- In2Si2O7 (C2/m): evGW0@r²SCAN (remark: doubtful: the step to a band edge, which was taken from another method's bands, may not hold here) calculated band gap 5.65 eV
- monoclinic ordered In0.25Ga0.25Al0.5Sb0.25As0.75 (Cm, No. 8): DFT-LDA (remark: doubtful: it includes the strain energy of another functional's geometry) formation energy -0.27 eV/atom
- cubic Ti3AuN (titanium gold nitride) (Pm-3m, No. 221), under biaxial strain of +1% in the (001) plane: MS1 density of states within about 0.2 eV of the Fermi level 0.593 states/eV per atom, spin polarisation near the Fermi level 45.71 %, largest spin moment on one atom 0.374 μB, energy relative to the unstrained cell -0.394 meV/atom, mean in-plane stress, positive in tension 1.849 GPa
- GaAl2N3 (P3m1), -2% uniaxial strain along [0001]: r²SCAN0 calculated smallest direct gap 5.586 eV; vs measured: GaAl2N3 (alloy, P63mc): band gap = 4.87 eV (film, optical transmittance and reflectance)
- hexagonal Ag2Al intermetallic (P-62m, No. 189): HISS volume 16.7 Å³/atom
- cubic Li3SeO4F (P-43m, No. 215): HSE volume 11.2 Å³/atom
- tetragonal NiZn8 intermetallic (I4/mmm, No. 139), lattice fixed to that of NiAg8: GGA-PBEsol density of states within about 0.2 eV of the Fermi level 0.424 states/eV per atom
- trigonal Sn5Ge4Si3 (P3m1, No. 156): GGA-PBEsol formation energy 0.13 eV/atom
- monoclinic ScBrI2 (C2/m, No. 12): r²SCAN+D3(BJ) (remark: without LO-TO splitting) highest zone-center phonon frequency 263 cm-1
- AuCu3-type YTl3 (Pm-3m): HSEsol density of states within about 0.2 eV of the Fermi level 0.409 states/eV per atom, mean Fermi velocity 8.026 10⁵ m/s
- InGaAsSb (R3m): r²SCAN density of states within about 0.2 eV of the Fermi level 0.072 states/eV per atom
- Al6GaP3As4 (R3m): r²SCAN lattice constant a 3.952 Å, lattice constant c 67.78 Å, density 3.392 g/cm³, mean distance to the nearest neighbour 2.403 Å